DFT results

crystal; space group; system; method; remark; computed energy gap [eV]; observed
W₃Te₄; P6₃/m, No. 176; +1.5% uniaxial strain along [1-100]; SOGGA; -; 0.00; -
Mn₃Pb; P6₃/mmc, No. 194; -; r2SCAN+rVV10; -; 0.00; -
Zn₃HgW₂O₈; P1, No. 1; -1.2% uniaxial strain along [001]; HSE06 hybrid DFT; -; 1.93; -
Sb₂Se₂Te; C2/m, No. 12; -; HISS; -; 0.82; -
Ca3Bi2; P-3m1; -; HSE12s; doubtful: it relaxed to a cell whose proportions differ from the given one's by over 8%; 1.04; -
Ga5PAsSb3; R3m; -; HSE06 hybrid DFT; -; 0.00; -
wolframite-type magnesium wolframate; P2/c, No. 13; -0.8% biaxial strain in the (001) plane; r2SCAN+rVV10; -; 3.80; unstrained MgWO4 (P2/c): band gap 4.95 eV (77 K, excitation threshold of thermally stimulated luminescence)
BaMgS₂O₈; R3̄, No. 148; -; TASK; -; 8.78; -
BiCrF₆; R3̄, No. 148; -; DFT (PBEsol); -; 1.67; -
Co₅Si; Cmmm, No. 65; -; vdW-DF-cx; -; 0.00; -
scandium polonide (ScPo); P6₃/mmc, No. 194; -; HSE06 hybrid DFT; -; 0.00; -
monoclinic gallium monotelluride; C2/m, No. 12; -; LMBJ; -; 1.52; band gap 1.8 eV (monoclinic, direct)
magnesium telluride (MgTe); R3̄m, No. 166; +1% biaxial strain in the (0001) plane; HSE06+D3(BJ); -; 2.43; unstrained MgTe (F-43m): band gap 3.67 eV (2 K)
LaPdNiZn; R3m; -; MS1; -; 0.00; -
hafnium monosilicide (HfSi); Cmcm, No. 63; -; rMS-RPBEl; -; 0.00; -
Sc₂GaAlN₄; P4/mmm, No. 123; -; BEEF-vdW; -; 0.17; -
Lu₂Ga; I4/mmm, No. 139; on the lattice of Y2Ga; HSE06 hybrid DFT; -; 0.00; -
Ag2HgGeS2TeSe; P1; -; TASK; -; 0.64; -
GaPGeS; P3m1, No. 156; -; HISS; -; 1.86; -
NiAl3; C2/m; +1% uniaxial strain along [100]; r2SCAN+rVV10; -; 0.00; unstrained NiAl3 (Pnma): band gap 0 eV (metallic, no gap)
Sc3AlN4; C2/m; -; TM; -; 0.35; -
SrAuIn₂Ge; I4mm, No. 107; +0.5% uniaxial strain along [110]; HSE03; -; 0.00; -
Sc₃RuRh₂Ga₃; P6̄2m, No. 189; -; HSE06 hybrid DFT; -; 0.00; -
Ti₆AlInN₂; Fm3̄m, No. 225; -; vdW-DF-cx; -; 0.00; -
Zr₃GeO₈; I4̄2m, No. 121; +0.75% shear strain between [001] and [110]; HSE06 hybrid DFT; -; 5.73; -
hexagonal-diamond Ge; P63/mmc; -; HSE06 hybrid DFT; -; 0.32; -
rhombohedral trinickel disulphide; -; -; PBEsol+DMFT; -; 0.00; band gap 0 eV (a metal, no gap)
VAgZn₂; P4/mmm, No. 123; on the lattice of VAgAl2; rMS-RPBEl; -; 0.00; -
ordered AlAs₀.₆Sb₀.₄; Imm2, No. 44; +2% biaxial strain in the (001) plane; HSE06 hybrid DFT; -; 1.43; -
In5Cl2Br3; C2/m; -; HSE06 hybrid DFT; -; 1.80; -
CaZn; Pm3̄m, No. 221; -; HSE06 hybrid DFT; -; 0.00; -
V₂Rh₃; Immm, No. 71; at 8 GPa; HSE06 hybrid DFT; -; 0.00; -